Computed values

| compound | symmetry | case | method | cell volume per atom [Å³/atom] | measured |
|---|---|---|---|---|---|
| InAl2As3 | #44 | - | PET-OMAD-S (machine-learned potential) | 24.5 | - |
| TiAgGa2 | P4/mmm | - | PBE | 16.4 | - |
| beta-PbO2 | - | under 6 GPa | LAK | 14.0 | PbO2 (P42/mnm) at ambient pressure: volume 13.88 Å³/atom (diffraction) |
| Au2S | #224 | - | PBE | 25.7 | volume 21.09 Å³/atom (diffraction) |
| ZnTe | - | +1% [111] uniaxial strain | vdW-DF-C09 | 29.1 | unstrained ZnTe (F-43m): volume 28.08 Å³/atom (diffraction) |
| zinc-blende BeS | #216 | - | r2SCAN+D3(BJ) | 14.2 | - |
| TiTaC2 | #123 | - | MACE-MPA-0 (machine-learned potential) | 10.7 | - |
| rock-salt TlCl | Fm-3m | - | PBEsol | 31.7 | TlCl (Pm-3m): volume 29.68 Å³/atom (diffraction) |
| ordered Al0.5Ga0.5P | #115 | - | GFN1-xTB (tight binding) | 21.9 | - |
| BaPb2As2 | P-3m1 | - | PET-MAD-S 1.6 (machine-learned potential) | 32.8 | - |
| rock-salt SrS | - | +3% equibiaxial strain in (111) | LDA | 26.6 | unstrained SrS (Fm-3m): volume 27.26 Å³/atom (diffraction) |
| hexagonal LaCl3 | #176 | -4.5% equibiaxial strain in (0001) | PBEsol | 24.4 | - |
| antifluorite Li2S | #225 | - | AM05 | 15.4 | volume 15.62 Å³/atom (diffraction) |
| zinc-blende BP | #216 | +1% [111] uniaxial strain | GFN1-xTB (tight binding) | 12.1 | unstrained BP (F-43m): volume 11.77 Å³/atom (diffraction) |
| galena (PbS) | Fm-3m | +2.4% biaxial strain in the (001) plane | PBE | 28.2 | unstrained PbS (Fm-3m): volume 25.98 Å³/atom (200 K, diffraction) |
| AlB2-type TiB2 | #191 | -2.4% [1-100] uniaxial strain | PET-MAD-S 1.6 (machine-learned potential) | 8.4 | unstrained TiB2 (P6/mmm): volume 8.55 Å³/atom (diffraction) |